{"compound": "ZnSiN2", "space_group": "I-42d", "method": "HISS", "theoretical smallest direct gap [eV]": 5.467}
{"compound": "CdPbSe2", "space_group": "Pmc21", "method": "DFT (PBEsol)", "theoretical smallest direct gap [eV]": 1.697}
{"compound": "PtHf3S3Se5", "space_group": "P3m1", "system": "biaxially strained by -2% in the (0001) plane", "method": "HISS+SOC", "theoretical smallest direct gap [eV]": 1.701}
{"compound": "BiTeF", "space_group": "P3m1", "system": "+0.8% uniaxial strain parallel to [11-20]", "method": "HSE06+D3", "theoretical smallest direct gap [eV]": 1.777, "energy relative to the unstrained cell [meV/atom]": 0.108, "uniaxial stress, positive in tension [GPa]": 0.300}
{"compound": "InAl3Sb4", "space_group": "Cm", "method": "r2SCAN+D4+SOC", "theoretical smallest direct gap [eV]": 1.171}
{"compound": "MgZnSSe", "space_group": "P-4m2", "system": "+1% biaxial strain in the (001) plane", "method": "HSE06 hybrid DFT", "theoretical smallest direct gap [eV]": 3.210}
{"compound": "InLiS2", "space_group": "Pmn21", "method": "HSE06 hybrid DFT", "theoretical smallest direct gap [eV]": 2.260, "expt.": "InLiS2 (orthorhombic, Pna21): band gap = 3.57 eV"}
{"compound": "2H-WSe2", "space_group": "P63/mmc", "method": "GW (G0W0@r2SCAN)", "theoretical smallest direct gap [eV]": 1.978, "expt.": "smallest direct gap = 1.69 eV (as the energy of the A exciton, extrapolated to 0 K, by reflectance contrast spectroscopy, on a flake 20 nm thick)"}
{"compound": "Zr2La2O5Te2", "space_group": "I4/mmm", "method": "CAM-B3LYP", "theoretical smallest direct gap [eV]": 4.514}
{"compound": "kesterite ZnCu2GeTe4", "system": "+2% uniaxial deformation along [100], cell otherwise fixed", "method": "HSE06 hybrid DFT", "theoretical smallest direct gap [eV]": 0.666}
{"compound": "B2NP", "space_group": "Pmc21", "system": "biaxially strained by -2.4% in the (100) plane", "method": "optB88-vdW", "theoretical smallest direct gap [eV]": 0.948}
{"compound": "Mg2BaSb2", "space_group": "P-3m1", "method": "DFT-LDA", "theoretical smallest direct gap [eV]": 1.324}
{"compound": "Ga5P4As", "space_group": "Imm2", "method": "r2SCAN meta-GGA", "theoretical smallest direct gap [eV]": 1.853, "expt.": "GaP0.8As0.2 (alloy, F-43m): smallest direct gap = 2.44 eV (polycrystal, 1e+17 carriers per cm³, 300 K, electroreflectance)"}
{"compound": "In2Cu2MgS5", "space_group": "Cm", "system": "biaxially strained by +1.5% in the (010) plane", "method": "HSE03", "theoretical smallest direct gap [eV]": 1.002, "energy relative to the unstrained cell [meV/atom]": 3.457, "mean in-plane stress, positive in tension [GPa]": 1.680}
{"compound": "Bi4As2Se3S", "space_group": "Cm", "method": "HISS", "theoretical smallest direct gap [eV]": 0.851}
{"compound": "Zn3MgO4", "space_group": "P-4m2", "system": "under biaxial strain of +3% in the (001) plane, other dimensions fixed", "method": "TPSS", "theoretical smallest direct gap [eV]": 1.159, "expt.": "Mg0.25Zn0.75O (alloy, wurtzite, P63mc): band gap = 3.8 eV (film, 300 K, optical absorption)"}
{"compound": "Hf3Ba4O10", "space_group": "I4/mmm", "system": "[100]–[001] shear strain: +2.25%", "method": "vdW-DF2", "theoretical smallest direct gap [eV]": 3.811}
{"compound": "delafossite LaCuO2", "space_group": "R-3m", "system": "+1.2% biaxial strain in the (0001) plane", "method": "HSE06 hybrid DFT", "theoretical smallest direct gap [eV]": 3.911, "energy relative to the unstrained cell [meV/atom]": 2.877, "mean in-plane stress, positive in tension [GPa]": 2.094}
{"compound": "BN", "space_group": "P-6m2", "method": "HSE06 hybrid DFT", "theoretical smallest direct gap [eV]": 5.830, "expt.": "BN (hexagonal (layered), P63/mmc): smallest direct gap = 6.42 eV (film, 300 K, photocurrent excitation spectroscopy)"}
{"compound": "ZnCdSeTe", "space_group": "Cc", "method": "HSE06 hybrid DFT", "theoretical smallest direct gap [eV]": 1.688}
{"compound": "CaSrNBr", "space_group": "P63mc", "system": "at the lattice parameters of SrCaNI", "method": "DFT (PBEsol)", "theoretical smallest direct gap [eV]": 1.972}
{"compound": "MgAg2SiSe4", "space_group": "I-42m", "system": "+1.5% uniaxial strain along [001]", "method": "r2SCAN meta-GGA", "theoretical smallest direct gap [eV]": 1.282}
{"compound": "InZnAsSe", "space_group": "R3m", "system": "under biaxial strain of +1% in the (0001) plane, other dimensions fixed", "method": "ωB97X", "remark": "doubtful: the run may have ended in a false, metastable or unconverged electronic or spin state", "theoretical smallest direct gap [eV]": 4.929}
{"compound": "Au2SbAsS4", "space_group": "P1", "system": "under biaxial strain of -3% in the (010) plane, other dimensions fixed", "method": "HSE06 hybrid DFT", "theoretical smallest direct gap [eV]": 2.160}
{"compound": "C2F4", "space_group": "P21/c", "system": "1 GPa", "method": "HSE06+D3", "theoretical smallest direct gap [eV]": 6.638}
{"compound": "SnAlMn", "space_group": "Pnma", "system": "biaxially strained by +1.6% in the (001) plane", "method": "HSE06 hybrid DFT", "theoretical smallest direct gap [eV]": 1.881, "energy relative to the unstrained cell [meV/atom]": 4.427, "mean in-plane stress, positive in tension [GPa]": 2.836}
{"compound": "PbLi2K2O4", "space_group": "C2/m", "method": "DFT (PBEsol)", "theoretical smallest direct gap [eV]": 1.827}
{"compound": "Ta2O5", "space_group": "Pmmn", "system": "biaxially strained by -3% in the (001) plane", "method": "HSE03", "theoretical smallest direct gap [eV]": 4.825, "expt.": "unstrained Ta2O5 (Amm2): band gap = 4.0 eV (powder, diffuse reflectance)"}
{"compound": "WCs2O4", "space_group": "I-42m", "method": "HSE06 hybrid DFT", "theoretical smallest direct gap [eV]": 5.617}
{"compound": "Pb3Zn3Se5Te", "space_group": "P3m1", "method": "r2SCAN+SOC", "theoretical smallest direct gap [eV]": 1.008}
{"compound": "GaHg2AgSe2S2", "space_group": "Cm", "method": "HSE06 hybrid DFT", "theoretical smallest direct gap [eV]": 0.682, "hole mass (harmonic mean over directions) [m_e]": 0.310}
{"compound": "AlSc4N5", "space_group": "Immm", "method": "HISS", "theoretical smallest direct gap [eV]": 2.404}